1. AgNaO [P4/mmm, tetragonal], at a pressure of 2.5 GPa: PET-OMAD-S (machine-learned potential) V/N 14.7 Å³ per atom [measured: AgNaO (I-4m2) at ambient pressure: volume 17.37 Å³/atom (diffraction)]
2. WGeSiO6 [P2, monoclinic]: DFT-PBE V/N 16.5 Å³ per atom